Simulation summary

* FeCo2 (P-6m2), at 12 GPa: EAM (force field) cell volume per atom 10.5 A^3/atom
* orthorhombic LiSbSe2 (#47): PET-OMat-S (machine-learned potential) cell volume per atom 23.2 A^3/atom
* NbMoS2Se2 (P-6m2), -1.5% biaxial strain in the (0001) plane: rev-vdW-DF2 cell volume per atom 19.3 A^3/atom
* orthorhombic In2AlGaP3As (#25), under 1 GPa pressure: DFT-PBE cell volume per atom 23.8 A^3/atom
* SnGeO4 (Cmmm), +1.6% uniaxial strain along [100]: DFT (LDA) cell volume per atom 10.6 A^3/atom
* monoclinic Ga3PAs2 (#8): DFT-PBEsol cell volume per atom 21.8 A^3/atom
* zinc blende SiGe (#216), ε_biax = +0.75% in the (001) plane: DFT-PBEsol cell volume per atom 21.7 A^3/atom
* trigonal ZrSn2SiO8 (#156): rigid-ion Morse (force field) cell volume per atom 26.5 A^3/atom
* InGaAlSb3 (P3m1): DFT (r2SCAN) cell volume per atom 31.2 A^3/atom
* orthorhombic aluminum oxide chloride (#59), +2% [100] uniaxial strain: MACE-MPA-0+D3(BJ) (machine-learned potential) cell volume per atom 15.6 A^3/atom; vs expt.: unstrained AlOCl (Pmmn): volume 16.71 Å³/atom (diffraction)
* hexagonal CrAl5 (#182), ε_biax = -1.5% in the (0001) plane: DFT-PBE cell volume per atom 14.4 A^3/atom
* Pb4GeSn3 (P2), +2% uniaxial strain along [001]: PET-OMat-S (machine-learned potential) cell volume per atom 38.4 A^3/atom
* Cu2H2OS (Pm), -0.8% uniaxial strain along [010]: PET-OMat-S+D3(BJ) (machine-learned potential) (remark: doubtful: it relaxed to a cell whose proportions differ from the given one's by over 8%) cell volume per atom 10.7 A^3/atom
* bcc cesium, -0.8% [001] uniaxial strain: PET-OMAD-S (machine-learned potential) cell volume per atom 112.0 A^3/atom; vs expt.: unstrained Cs (Im-3m): volume 111.66 Å³/atom (78 K, diffraction)
* GeSi2O6 (C2), +0.8% uniaxial strain along [001]: DFT (LDA) cell volume per atom 12.2 A^3/atom
* PbZnO2 (P4/nmm): DFT-PBEsol cell volume per atom 17.7 A^3/atom
* monoclinic Y2Sc3N5 (#12), +1.5% [100] uniaxial strain: PET-OMAD-S (machine-learned potential) cell volume per atom 12.6 A^3/atom
* rhombohedral Ga4TeSe2S (#160): DFT (LDA) cell volume per atom 23.9 A^3/atom
* cubic hafnium phosphide (#225): DFT-PBEsol cell volume per atom 17.5 A^3/atom
* tetragonal EuVO2S (#123): DFT-PBEsol cell volume per atom 13.8 A^3/atom
* orthorhombic In3Sb (#25): DFT-PBE cell volume per atom 27.7 A^3/atom
* tetragonal Mg2SSe (#115): CHGNet 0.3.0 (machine-learned potential) cell volume per atom 25.1 A^3/atom
* tetragonal Ga4AsPSb2 (#115): DFT-PBE cell volume per atom 26.0 A^3/atom
* rhombohedral Cd4MnSe5 (#160), under 2 GPa pressure: MACE-MPA-0 (machine-learned potential) cell volume per atom 28.1 A^3/atom
* orthorhombic GaAlP2 (#26): DFT-PBEsol cell volume per atom 20.3 A^3/atom
* rhombohedral titanium(III) oxyfluoride (#166): DFT-PBEsol cell volume per atom 9.9 A^3/atom
* tetragonal barium calcium tungstate (#87): DFT-PBE cell volume per atom 15.2 A^3/atom; vs expt.: volume 14.76 Å³/atom (diffraction)
* monoclinic BaSrIn2O5 (#9), +1% [100] uniaxial strain: DFT (r2SCAN) cell volume per atom 16.4 A^3/atom
* HfIrSi (P-62m): DFT (LDA) cell volume per atom 15.2 A^3/atom
* orthorhombic MnPBr (#29), AFM, alternating (001) planes: DFT (LDA) cell volume per atom 16.4 A^3/atom
* trigonal CdZnO2 (#156): DFT (LDA) cell volume per atom 13.4 A^3/atom
* trigonal Co2NiSi6 (#164), under 2 GPa pressure: DFT-PBEsol cell volume per atom 12.5 A^3/atom